Calculated properties

compound & space group & system & theory & remark & calculated smallest direct gap [eV] & expt. \\
\hline
zinc-blende BP & F-43m & at 5 GPa & HSE06@PBE & - & 4.372 & BP (F-43m): smallest direct gap = 4.25 eV (film, photo- and electroreflectance) \\
CaC2-type barium dioxide & - & shear strain of +1.5% between the [110] and [001] directions & GW (G0W0 from PBE) & - & 3.930 & - \\
layered lithium cobalt dioxide & - & at 6 gigapascals & PW91 & - & 1.234 & - \\
AlBNAs & R3m & +2.4% biaxial strain in the (10-10) plane, other dimensions held & PBEsol & doubtful: the gap is so narrow that the bands may be crossed or inverted & 0.190 & - \\